According to r2SCAN+rVV10, LiMnO₄ [#14] has an E_f of -1.52 eV atom⁻¹.

At the r²SCAN level, the (21-30) face of LuGaO₃ [#185] shows a γ_surf of 1.17 J m⁻².

At the HSE06+D3 level, CdSiSb2 [I-42d] shows a computed Eg of 1.22 eV.

At the r²SCAN level, Sr2Fe2Ge2N [C2/m] shows a bulk modulus B of 56 GPa.

According to r²SCAN, Th3NiSi2 [Pnma] (remark: the magnetic order is undecided) has a largest local moment of 0.08 μB, a magnetisation μ0M of 0.03 T and an absolute spin polarisation at the Fermi level of 5 %.

According to r2SCAN+U, Cu₂MnI₄ [#121] has an E_f of -0.56 eV atom⁻¹.

According to r²SCAN, MnFeAl [#194] has a largest local moment of 3.48 μB, a magnetisation μ0M of 1.73 T, an absolute spin polarisation at the Fermi level of 41 % and a FM stabilisation energy against the most favourable competing order of 27 meV per magnetic atom.

At the r2SCAN+U level, the (011) surface of Mg11Mn2O13 [Immm] shows a γ_surf of 1.23 J m⁻².

At the PBEsol+DMFT at 600 K with a fixed double counting, paramagnetic level, FeSiB [#58] (double counting: fixed, bands: pbesol, kelvin: 600) shows a paramagnetic DMFT band gap of 0.0 eV, a DMFT mass enhancement of 1.50, a γ_DMFT per f.u. of 5.6 mJ/(mol K²), a largest long-lived local moment along one axis in paramagnetic DMFT of 0.32 μB and a maximum instantaneous local moment along a single axis (DMFT) of 1.75 μB.

At the r²SCAN level, the (101) face of AgPtO₂ [#10] shows a work function Φ of 5.14 eV.

According to r²SCAN, Nb₃Te₄ [#176] has a bulk modulus B of 62 GPa. Experimentally, it has a bulk modulus of 70 GPa (synchrotron powder X-ray diffraction in a diamond anvil cell).

According to r2SCAN+U, Mn₃TeO₆ [#148] has an E_f of -1.80 eV atom⁻¹.